DFT results

Calculations on orthorhombic samarium barium copper oxide with r2SCAN (remark: 4f moments left out) yield a log moment slope with log volume of 0.76 and a hydrostatic bulk modulus of 123 GPa.

With r2SCAN, we obtain for cubic V$_{15}$Al (space group Pm-3m, cubic) a log moment slope with log volume of 7.72 and a hydrostatic bulk modulus of 155 GPa.

Calculations on trigonal TiTaNb (space group P3m1, trigonal) with r2SCAN yield a log moment slope with log volume of 12.0 and a hydrostatic bulk modulus of 154 GPa.

Calculations on Y2ScMg3 (space group P4/mmm) with r2SCAN yield a log moment slope with log volume of 1.51 and a hydrostatic bulk modulus of 46.3 GPa.

With r2SCAN, we obtain for L12 CoPt$_3$ a log moment slope with log volume of 0.48 and a hydrostatic bulk modulus of 243 GPa.

Calculations on monoclinic Co$_2$Rh$_3$ (space group C2/m, monoclinic) with r2SCAN yield a log moment slope with log volume of 2.06 and a hydrostatic bulk modulus of 215 GPa.

With r2SCAN, we obtain for La4Zn (space group I4/mmm) a log moment slope with log volume of 1.34 and a hydrostatic bulk modulus of 31.6 GPa.

With r2SCAN, we obtain for CeMgPt (space group P-62m) a log moment slope with log volume of 0.78 and a hydrostatic bulk modulus of 73.2 GPa.

With r2SCAN, we obtain for tetragonal Ti$_3$In (space group I4/mmm, tetragonal) a log moment slope with log volume of 2.53 and a hydrostatic bulk modulus of 105 GPa.

Calculations on CeN (space group Fm-3m) with r2SCAN yield a log moment slope with log volume of 2.62 and a hydrostatic bulk modulus of 123 GPa. Experimentally, it has a bulk modulus of 135.2 GPa (powder, angle-dispersive synchrotron XRD in diamond anvil cell).

Calculations on rhombohedral W$_2$Co$_3$Ni$_3$ (space group R32, rhombohedral) with r2SCAN yield a log moment slope with log volume of 11.7 and a hydrostatic bulk modulus of 242 GPa.

With r2SCAN, we obtain for tetragonal La$_2$NiIr$_3$Si$_4$ (space group P-4m2, tetragonal) a log moment slope with log volume of 3.00 and a hydrostatic bulk modulus of 161 GPa.

With r2SCAN, we obtain for monoclinic HfTi$_4$Ir (space group C2/m, monoclinic) a log moment slope with log volume of 2.55 and a hydrostatic bulk modulus of 141 GPa.

With r2SCAN, we obtain for tetragonal Fe$_5$Pt$_4$ (space group I4/mmm, tetragonal) a log moment slope with log volume of 0.37 and a hydrostatic bulk modulus of 208 GPa.

With r2SCAN, we obtain for trigonal TaMoCo$_4$ (space group P-3m1, trigonal) a log moment slope with log volume of 1.73 and a hydrostatic bulk modulus of 216 GPa.

Calculations on orthorhombic V$_5$Mn$_6$Al (space group Immm, orthorhombic) with r2SCAN yield a log moment slope with log volume of 1.76 and a hydrostatic bulk modulus of 90.2 GPa.